In4GeS3 [I4/mmm] by DFT-PBEsol -> ΔH_f -0.37 eV atom⁻¹
Au2HPS4 [P1] by hybrid DFT (HSE06) -> computed electronic band gap 3.08 eV
Mg2PtZn3 [R-3m] by DFT (r2SCAN) -> density of states within about 0.2 eV of the Fermi energy 0.250 states/eV per atom
ordered In1.5Ga0.5Sb [P-3m1] by DFT-PBEsol -> bulk modulus B_0 50 GPa
ordered AgAlS0.5Se1.5 [C2] by hybrid DFT (HSE06) -> ΔH_f -0.80 eV atom⁻¹
ZnCsRbO2 [I4mm] by SevenNet-l3i5 (machine-learned potential) -> bulk modulus B_0 20 GPa
rocksalt NaBr [Fm-3m], uniaxially strained by -2% along [110] by rSCAN -> hole effective mass m_h* harmonically averaged over directions 1.045 m₀
monoclinic HfO2, uniaxially strained by +2% along [001] by GW (G0W0@HSE06) -> computed electronic band gap 6.22 eV; vs observed: unstrained HfO2 (P21/c): band gap 5.9 eV